Calculated properties

When spinel cadmium indium oxide in Fd-3m, no. 227 is calculated with DD-RSH-CAM with spin-orbit coupling, the calculated band gap is 3.61 eV. When Ta5Si3F in P6_3/mcm, no. 193 is calculated with r²SCAN, the energy of formation is -0.66 eV per atom. We ran r²SCAN+rVV10 on ZnSb2O6 in P42/mnm and found that its energy of formation is -1.67 eV per atom. When cadmium substituting for aluminum in AgMg2AlTe4 in I-42m, no. 121 is calculated with r²SCAN+rVV10, against HSE06's band edges, the defect's donor level, below the conduction-band bottom is 2.45 eV, the defect's acceptor level, above the valence-band top is 0.23 eV and the defect's deepest level, from the nearer band edge is 0.23 eV. We ran r²SCAN on Zr2NiGa3 in Cm, no. 8 and found that its elongation of the equilibrium shape is 1.01, its flatness of the equilibrium shape is 1.09, its share of the equilibrium shape on its main form of face is 25 %, its mean surface energy of the equilibrium shape is 1.681 J/m², its formation energy of a 5 nm particle is -0.433 eV per atom and its sphericity of the equilibrium shape is 0.95. When Ba8V7O22 in C2/m, no. 12 is calculated with r²SCAN+U+rVV10, the energy of formation is -2.97 eV per atom. When La3Te4 in I-43d is calculated with r²SCAN+rVV10, the bulk modulus is 57 GPa. When it is measured, the bulk modulus is 50 GPa (experimental value quoted in Table 1). When Al4SbAs3 in P-43m is calculated with derived from a search for surface states (r²SCAN+rVV10), the share of the crystal's semilocal gap that the face keeps is 99 %. When ordered W0.5Mo0.5Si2 in P4/mmm, no. 123 is calculated with r²SCAN, the volume is 13.4 Å³ per atom. When BeCr2O4 in Pnma is calculated with r²SCAN, the net moment is 0.00 μB per atom. We ran r²SCAN on Mg2ZnSeS2 in Cmc2_1, no. 36 and found that its bulk modulus is 61 GPa. We ran r²SCAN on Ruddlesden–Popper Sr3Sn2O7 in Cmc2_1, no. 36 and found that its shear modulus is 65 GPa and its Young's modulus is 169 GPa. When YHg8Zn7O16 in C2/m, no. 12 is calculated with r²SCANh, the calculated band gap is 0.00 eV. When thallous tungstate in P-3m1, no. 164 is calculated with HSE, the energy of formation is -1.60 eV per atom. In the lab, Tl2WO4 (phase not stated) shows a formation enthalpy of -1159 kJ/mol (298 K). When CsMo6Te7 in R-3 is calculated with r²SCAN, the energy of formation is -0.47 eV per atom. We ran PBE0 on a neutral vacant oxygen site in spinel cobalt rhodium oxide (O-rich limit) and found that its defect formation energy is 3.43 eV. We ran HSE06 with spin-orbit coupling where it matters, over all directions on scandium orthoaluminate perovskite in Pnma, no. 62 and found that its mean electron mass is 3.25 electron masses. When pyrochlore cadmium pyrotantalate is calculated with the study of doping limits (r²SCAN, against HSE06's band edges), the n-type doping limit below the conduction-band bottom is -0.31 eV, the p-type doping limit above the valence-band top is 1.61 eV and the lower doping limit is -0.31 eV. When SrTi2O5 in Pmmn, no. 59 is calculated with r²SCAN, the shear modulus is 46 GPa and the Young's modulus is 111 GPa. When ZrMn2 in P6_3/mmc, no. 194 is calculated with r²SCAN, the elongation of the equilibrium shape is 1.11, the flatness of the equilibrium shape is 1, the share of the equilibrium shape on its main form of face is 41 %, the mean surface energy of the equilibrium shape is 1.94 J/m², the formation energy of a 5 nm particle is 0.080 eV per atom and the sphericity of the equilibrium shape is 0.96. We ran r²SCAN on CuHf6N4 in Cmcm and found that its density is 13.36 g/cm³, its energy above competing phases is 11 meV/atom, its cohesive energy is 7.10 eV/atom and its states at Fermi level is 0.25 per eV per atom. We ran r²SCAN on Cu3Ag7 in C2/m, no. 12 (spin polarization neglected) and found that its energy of formation is 0.10 eV per atom. We ran r²SCAN on ZnHfN2 in R-3m, no. 166 (spin polarization neglected) and found that its volume is 11.1 Å³ per atom. When Y2Si4CN6 in P2_1/c, no. 14 (site: Y2) is calculated with r²SCAN+U ΔSCF, scaled to measurement, the energy of Ce³⁺'s lowest 4f-5d absorption is 2.95 eV and the energy of Ce³⁺'s 5d-4f emission is 2.47 eV. We ran HSE on SbAs2Se6 in C2/c, no. 15 and found that its calculated band gap is 0.00 eV. When Nb2W3Mo2 in R-3m, no. 166 is calculated with r²SCAN, the density is 13.52 g/cm³, the energy above competing phases is 1 meV/atom, the cohesive energy is 6.95 eV/atom and the states at Fermi level is 0.43 per eV per atom. When a (11-20)-oriented surface of Ta2Ni3Ge in P6_3/mmc, no. 194 is calculated with r²SCAN, the work function is 4.59 eV. We ran r²SCAN on SmGd3Al4O12 in Pm and found that its energy of formation is -3.60 eV per atom. When Eu3InO in Pm-3m, no. 221 is calculated with GGA-PBEsol, the energy to lift an f electron into the empty bands, in the Hubbard-I limit is 0.8 eV. We ran G0W0 from r²SCAN (with r²SCAN's spin-orbit coupling added) on MgZn2As2 in P-3m1 and found that its calculated least direct gap by G0W0 with spin-orbit coupling is 1.67 eV and its calculated excess of the least direct gap over the band gap by G0W0 with spin-orbit coupling is 0.88 eV. When Sr6Ga3O in Cmc21 is calculated with r²SCAN, the energy of formation is -0.79 eV per atom. When CuAlSeS in Cc, no. 9 is calculated with HSE, the calculated least direct gap is 2.70 eV and the calculated band gap with spin-orbit coupling is 2.69 eV.